Calculated properties

GGA-PBEsol run on Hg2Zn2S3Se (space group #156) finished: lowest ω_opt(Γ) (< 0 if imaginary) = 22.33 1/cm
r²SCAN+rVV10 run on SiGe (space group #187), biaxial ε∥ = +0.8%, (10-10) plane finished: calculated E_gap = 0.2 eV; vs expt.: Si0.5Ge0.5 (alloy, amorphous): optical gap = 1.43 eV (film, hydrogenated a-Si,Ge:H, about 50 at.% Ge, magnetron sputtered, Tauc plot)
LDA run on GaSi2 (space group #164) (remark: doubtful) finished: D(E) averaged from about 0.2 eV below to about 0.2 eV above EF = 0.379 states/eV per atom
GGA-PBE run on Ca2AuN (space group #225), P = 7.5 GPa finished: V/N = 18 Å³/atom; vs expt.: Ca2AuN (Cmcm) at ambient pressure: volume = 19.89 Å³/atom (diffraction)
PBE+D3(BJ) run on AgCu4As3S4 (space group #6) finished: D(E) averaged from about 0.4 eV below to about 0.4 eV above EF = 0.325 states/eV per atom
HSE06@PBE run on TaO2Br (space group P42/mmc), at 4.5 GPa finished: calculated E_gap = 1.4 eV
GGA-PBEsol run on Sr2TiNbO6 (space group #123) finished: unit-cell edge length a = 3.963 Å, c-axis length = 7.918 Å, mass density = 5.501 g cm⁻³, mean NN distance = 2.124 Å, smallest first-neighbour distance of oxygen = 1.966 Å, largest O–ligand distance in the first coordination shell = 1.993 Å
GGA-PBEsol run on CaZnSSe (space group #156) finished: CBM effective mass = 0.19 m_e
LDA run on PtCo2NiSi4 (space group Pm) (remark: doubtful: it includes the strain energy of another functional's geometry) finished: formation energy = -0.6 eV atom⁻¹
GGA-PBE run on β′-AgCd finished: V/N = 19 Å³/atom; vs expt.: volume = 18.46 Å³/atom (diffraction)
r²SCAN run on In2AlAs2Sb (space group #44) finished: lowest ω_opt(Γ) (< 0 if imaginary) = 48.78 1/cm
GGA-PBEsol run on ErS2 (space group #129) (remark: doubtful) finished: D(E) averaged from about 0.2 eV below to about 0.2 eV above EF = 1.176 states/eV per atom, spin polarization P close to the Fermi level = -87.64 %